First-principles data

| Formula | Space group | System | Functional | Remark | Result | observed |
|---|---|---|---|---|---|---|
| V4KO8 | Cm, no. 8 | - | r2SCAN | - | maximum local spin moment 1.660 μB | - |
| NbFeSr2O6 | P4/mmm, no. 123 | - | HSE03 | - | maximum local spin moment 4.220 μB | - |
| Re2NiBa4O12 | R3m, no. 160 | - | PBE+U | - | maximum local spin moment 1.770 μB | - |
| SrGeCrNbO6 | F-43m, no. 216 | on the lattice of SrSnCrNbO6 | PBE+U | - | maximum local spin moment 2.797 μB | - |
| spinel Cr2CdS4 | Fd-3m, no. 227 | +1% biaxial strain in the (001) plane | PBE | - | maximum local spin moment 2.725 μB; strain energy per atom 1.170 meV per atom; mean biaxial stress (tension positive) 0.955 GPa | unstrained Cr2CdS4 (normal cubic spinel, Fd-3m): ordered moment = 3 μB (single crystal, for Cr, 2 K, SQUID magnetometry) |
| LiFePO4 | R-3 | +1.5% biaxial strain in the (0001) plane | LDA+U | not the ground state | maximum local spin moment 3.720 μB | unstrained LiFePO4 (Pnma): ordered moment = 4.09 μB (for Fe) |
| NiCuMgF6 | P-31c, no. 163 | - | PBE+U | - | maximum local spin moment 1.840 μB | - |
| V5FeO9F3 | Amm2 | - | r2SCAN | - | maximum local spin moment 4.110 μB | - |
| VMn2Rb3O6 | P-1, no. 2 | - | r2SCAN | - | maximum local spin moment 3.670 μB | - |
| WV3O8 | P2/m, no. 10 | - | PBEsol | doubtful | maximum local spin moment 1.347 μB | - |
| CoMgO2 | P3m1, no. 156 | - | r²SCAN+rVV10 | not the ground state | maximum local spin moment 2.626 μB | - |
| TiNbO4 | Pca21 | - | PBE | - | maximum local spin moment 0.410 μB | - |
| TiFe5Co6 | P2/m | +0.75% shear strain between [001] and [010] | LDA | - | maximum local spin moment 2.580 μB; strain energy per atom 0.233 meV per atom; shear stress σs 0.944 GPa | - |
| MnMg2As2O8 | P2_1/c, no. 14 | - | r2SCAN | - | maximum local spin moment 4.570 μB | - |
| YRu3SnSi | P-6m2 | +3.6% biaxial strain in the (0001) plane | PBE+SOC | - | maximum local spin moment 0.000 μB | - |
| Fe2NaF7 | Cmmm, no. 65 | - | r2SCAN | - | maximum local spin moment 4.240 μB | - |
| ReCs2Cl6 | Fm-3m, no. 225 | - | HSE03 | - | maximum local spin moment 2.579 μB | - |
| Al2Pt4Gd3Ge2 | Cmcm, no. 63 | - | PBE+U | - | maximum local spin moment 6.960 μB | - |
| Cs4MgCo3F12 | Im-3m | - | PBE+U | - | maximum local spin moment 2.810 μB | - |
| AlCoLa2O6 | P4/mmm, no. 123 | - | rSCAN | - | maximum local spin moment 1.854 μB | - |
| Lu2CoSi4O12 | C2/m | - | PBE+U | - | maximum local spin moment 2.760 μB | - |
| Mn3FeSn2O8 | C2/m | - | PBE+U | - | maximum local spin moment 4.600 μB | - |
| Mn2Al2Ca4O11 | P4/mmm, no. 123 | - | r2SCAN | not the ground state | maximum local spin moment 2.371 μB | - |
| Li2CoMnF7 | C2/m | - | r2SCAN | - | maximum local spin moment 3.860 μB | - |